DFT results

r2SCAN run on TiNbCo₄ [#216], +1.5% biaxial strain parallel to (001) (remark: doubtful) finished: E(ε) − E(0) = 3.993 meV atom⁻¹, mean in-plane stress σ_∥ (positive = tensile) = 3.426 GPa
PBE+D3(BJ) run on InGa₃TeSe₃ [#156], shear strain of +1.2% between the [11̄00] and [112̄0] directions finished: calculated bandgap = 0.3 eV
PBEsol run on Ba₃CdF₈ [#6], -1.2% uniaxial deformation along [100] finished: longest Ba bond length in the first coordination shell = 3.034 Å, mean transverse normal strain = 0.334 %
PBE run on Ta₂TiC₃ [#164], -1.5% biaxial strain parallel to (112̄0) finished: E(ε) − E(0) = 9.985 meV atom⁻¹, mean in-plane stress σ_∥ (positive = tensile) = -9.987 GPa
MACE-MPA-0 (machine-learned potential) run on Ba₃ZrPb₂O₉ [#123] finished: lowest zone-center optical phonon frequency (negative if imaginary) = 48.31 cm^-1
PBE run on CrFeB₂ [#109], +2% uniaxial deformation along [110] finished: volume = 8 Å^3/atom
PBE+D3(BJ) run on TaNb3S4Se4 [P3m1] finished: volume = 20 Å^3/atom
RPBE+U run on TaNbV₂O₁₀ [#6] finished: calculated minimum direct energy gap = 2.198 eV
r2SCAN run on ZrV₃Si₂Ge₂ [#6], cell parameters taken from ZrTi₃Si₂Ge₂ finished: density of states within about 0.2 eV of the Fermi energy = 0.687 states/eV per atom, degree of spin polarisation around E_F = 35.65 %, largest atomic spin magnetic moment = 1.509 Bohr magnetons
GFN1-xTB (tight binding) run on Ga₃Al₂NAs₄ [#160] (remark: without LO-TO splitting) finished: highest phonon wavenumber at q = 0 (without LO–TO splitting) = 430 cm^-1
PBEsol run on antimony trisulfide (Sb₂S₃), 2D sheet, +4.8% uniaxial strain along the shortest lattice vector finished: average nearest-neighbour interatomic distance = 2.680 Å, separation of the outermost nuclei along the surface normal = 6.353 Å, shortest bond length from S to its first coordination sphere = 2.629 Å, longest S bond length in the first coordination shell = 2.883 Å, transverse in-plane strain ε_trans = -1.401 %
r2SCAN+rVV10+SOC run on selenium (Se) [#152], external pressure of 1.5 GPa (remark: without LO-TO splitting) finished: highest phonon wavenumber at q = 0 (without LO–TO splitting) = 216 cm^-1; vs lab value: Se (trigonal, P3121) at ambient pressure: highest zone-centre phonon = 237 cm⁻¹ (A1 Raman)
PBEsol run on TaPbSe₂ [#187], -3% uniaxial deformation along [112̄0] finished: lowest zone-center optical phonon frequency (negative if imaginary) = 20.21 cm^-1
MACE-MPA-0+D3(BJ) (machine-learned potential) run on Mg₄GeSiO₈ [#216] finished: volume = 10 Å^3/atom
HSE03 run on zinc selenide (ZnSe) [#129] finished: calculated bandgap = 2.5 eV; vs lab value: ZnSe (cubic, F-43m): band gap = 2.67 eV (300 K)
r2SCAN run on Mn₂PBr [#8], +1% uniaxial deformation along [100] finished: net spin moment = 0.0 μB/atom
PBE run on Ga₃AlAs₄ [#38], external pressure of 2 GPa finished: lowest zone-center optical phonon frequency (negative if imaginary) = 56.02 cm^-1
MACE-MPA-0+D3(BJ) (machine-learned potential) run on coesite (silica) finished: E_form = -3.0 eV per atom; vs lab value: formation enthalpy = -906.31 kJ/mol (coesite, 298 K)
LDA run on CdPbSSe [#25] (remark: doubtful) finished: reciprocal of the direction-averaged inverse hole effective mass = 0.722 m_e
GW (G₀W₀@PBE) run on cubic SrTiO3 [Pm-3m], +0.8% uniaxial strain along [111] finished: calculated bandgap = 3.3 eV; vs lab value: unstrained SrTiO3 (cubic perovskite, Pm-3m): band gap = 3.2 eV
PBE+U run on AgMnTaO₄ [#95] finished: largest atomic spin magnetic moment = 4.620 Bohr magnetons
PW91 run on KO₄Br [#88] finished: reciprocal of the direction-averaged inverse hole effective mass = 4.787 m_e
PBEsol run on ZrTiSeS₃O₂, 2D sheet, isotropic in-plane strain of +2% (remark: doubtful) finished: electron effective mass = 0.62 m_e
PBEsol run on ZrCoH3 [Cmcm], no spin (remark: doubtful: the k-mesh, or the interpolation on it, may be too coarse) finished: a-axis length = 3.520 Å, unit-cell edge length b = 10.27 Å, c lattice constant = 4.220 Å, theoretical density = 6.668 g/cc; vs lab value: ZrCoH3 (Cmcm): a = 3.527, b = 10.463, c = 4.343 Å (powder, 298 K, diffraction, on the paper's own axes), density = 6.5 g/cm³
rev-vdW-DF2 run on Sb2Ge2Se2S3 [P3m1] finished: calculated bandgap = 0.2 eV
GW (G₀W₀@PBEsol) run on NbS₂Cl₂ [#12], ε = -3.6% along [001], all other strain components zero finished: calculated bandgap = 2.2 eV; vs lab value: unstrained NbS2Cl2 (C2/m): band gap = 1.89 eV (single crystal, 298 K, indirect, optical absorption)
PBE run on cubic BaZrO3 [Pm-3m], +2.4% biaxial strain in the (110) plane, other dimensions held (remark: without LO-TO splitting) finished: highest phonon wavenumber at q = 0 (without LO–TO splitting) = 433 cm^-1; vs lab value: unstrained BaZrO3 (cubic perovskite, Pm-3m): highest zone-centre phonon = 516 cm⁻¹ (single crystal, infrared reflectivity with Kramers-Kronig analysis)
MACE-MPA-0 (machine-learned potential) run on NbVO4 [Cmmm] finished: volume = 12 Å^3/atom
PBE run on InGaAl₂O₆ [#8], -1% uniaxial deformation along [100] (remark: doubtful) finished: reciprocal of the direction-averaged inverse hole effective mass = 0.899 m_e
r2SCAN+rVV10 run on MoCo₂ [#227] (remark: doubtful) finished: VRH shear modulus G = 92.20 GPa, VRH Young's modulus = 243.9 GPa, elastic stiffness c11 = 323.7 GPa, elastic stiffness c12 = 181.8 GPa, elastic stiffness c44 = 109.9 GPa, VRH Poisson's ratio = 0.323
PBEsol run on ferroelectric orthorhombic zirconia (remark: without LO-TO splitting) finished: highest phonon wavenumber at q = 0 (without LO–TO splitting) = 712 cm^-1; vs lab value: ZrO2 (monoclinic, P21/c): highest zone-centre phonon = 753 cm⁻¹ (powder, Raman spectroscopy)
EAM (force field) run on Fe7Co4Ni3 [P4mm], +2.25% shear strain between [110] and [001] finished: E(ε) − E(0) = 2.140 meV atom⁻¹, shear component of the stress tensor = 2.658 GPa